{"compound": "double perovskite Na2LiAlH6", "system": "+2% uniaxial strain along [110], other dimensions held", "method": "PBE", "effective mass of electrons [mₑ]": 0.54}
{"compound": "tetragonal perovskite PbTiO3", "system": "-1% biaxial strain in the (110) plane", "method": "PBE", "unit cell dimension a [Å]": 3.826, "cell length c [Å]": 4.706, "mass density [g/cc]": 7.304, "mean nearest-neighbour distance [Å]": 1.989, "shortest O–neighbor distance in the first coordination shell [Å]": 1.746, "maximum distance from O to its first-shell neighbors [Å]": 1.980, "lab value": "unstrained PbTiO3 (macedonite, tetragonal, P4mm): density = 7.82 g/cm³ (natural mineral); unstrained PbTiO3 (tetragonal perovskite type, P4mm): a = 3.896, c = 4.136 Å"}
{"compound": "layered LiCoO2", "space_group": "R-3m, rhombohedral", "method": "PBEsol", "V/N [Å³ per atom]": 7.9, "lab value": "volume = 8.06 Å³/atom (diffraction)"}
{"compound": "tetragonal HfO2", "method": "HSE06@PBE", "calculated E_g [eV]": 6.48, "lab value": "HfO2 (phase not stated): band gap = 5.65 eV (300 K)"}
{"compound": "HfAl", "space_group": "Pmma, orthorhombic", "method": "PBEsol", "mass density [g/cc]": 9.308, "mean nearest-neighbour distance [Å]": 2.900, "lab value": "HfAl (Cmcm): density = 9.042 g/cm³ (X-ray)"}
{"compound": "SnTeO4", "space_group": "Pnma", "method": "PBEsol", "heat of formation [eV atom⁻¹]": -0.92}
{"compound": "ZrWN2", "space_group": "R-3m, rhombohedral", "method": "PW91", "mean density of states in a window of roughly ±0.2 eV centred on E_F [states/eV per atom]": 0.475, "mean Fermi velocity ⟨v_F⟩ [10⁵ m/s]": 5.940}
{"compound": "ordered In0.25Ga0.75Te0.5Se0.5", "space_group": "P3m1, trigonal", "system": "-4.5% biaxial strain in the (0001) plane", "method": "PBE+D3(BJ)", "energy difference ΔE with respect to the unstrained lattice [meV per atom]": 33.67, "direction-averaged in-plane stress σ_ip (positive for tension) [GPa]": -4.575}
{"compound": "PbBi2Se4", "system": "free-standing 2D crystal, +3% uniaxial strain in its plane, at right angles to a shortest lattice vector", "method": "HSE06@PBE", "calculated direct band gap [eV]": 1.509}
{"compound": "ordered In0.25Al0.75P0.5As0.5", "space_group": "Pmm2, orthorhombic", "system": "+3% biaxial strain in the (010) plane, other dimensions held", "method": "PBEsol", "remark": "without LO-TO splitting", "highest phonon wavenumber at q = 0 (without LO–TO splitting) [cm^-1]": 403}
{"compound": "ordered Cd0.5Hg0.5S0.5Se0.5", "space_group": "P3m1, trigonal", "method": "Stillinger-Weber (force field)", "modulus of rigidity (Hill average) [GPa]": 27.85, "Hill Young's modulus E_H [GPa]": 72.24, "elastic stiffness c11 [GPa]": 99.73, "elastic stiffness c12 [GPa]": 42.64, "elastic stiffness c13 [GPa]": 36.96, "elastic stiffness c33 [GPa]": 101.1}
{"compound": "Pb5As3H", "space_group": "P63/mcm, hexagonal", "method": "LDA", "remark": "doubtful", "mean density of states in a window of roughly ±0.4 eV centred on E_F [states/eV per atom]": 0.303}